First-principles data

Compound  Symmetry  Case  lab value  Method  Remark  Calculated VBM–CBM gap [eV]
SrZrSe3  P63/mmc  at 0.5 GPa  -  r2SCAN  -  0.0
ordered HgSe$_{0.25}$Te$_{0.75}$  P$\bar{4}$3m, no. 215  -3.6% [111] uniaxial strain  -  PBE+D3  doubtful: the gap is so narrow that the bands may be crossed or inverted  0.1
Co$_{3}$Pt$_{2}$Cu$_{3}$  P4mm, no. 99  +1.8% shear, axes [001] and [110]  -  LDA  -  0.0
MnFe2Pd3Ni6  Pmm2  -  -  PBE  -  0.0
In$_{2}$CTe  R3m, no. 160  -  -  PBEsol+D3(BJ)  -  0.0
monoclinic Ga2S3  Cc  -  band gap 3.2 eV  HSE06@PBE  -  3.1
Sn$_{6}$SSe$_{2}$Te$_{3}$  C2, no. 5  -  -  HSE06  doubtful: the step to a band edge, which was taken from another method's bands, may not hold here  0.0
Ga$_{3}$Al$_{3}$NP$_{5}$  Cm, no. 8  +1% [010] uniaxial strain  -  PBEsol  doubtful: the gap is so narrow that the bands may be crossed or inverted  0.1
MoSSe  P3m1, no. 156  -  MoSSe (Janus 1H monolayer, P3m1): optical gap 1.75 eV (monolayer, 77 K, photoluminescence)  LDA (VWN)  -  0.0
B$_{3}$As$_{2}$Sb  Cm, no. 8  -  -  PBE0@PBE  -  2.1
ordered In$_{0.75}$Ga$_{0.25}$P  Pmm2, no. 25  -  In0.75Ga0.25P (P63mc): band gap 1.6 eV (nanostructure, 10 K, photoluminescence assigned to band-to-band emission)  HSE06  -  1.7
Bi$_{2}$MnFeO$_{6}$  R3, no. 146  (0001) biaxial strain, ε = -3%  -  LDA  -  0.0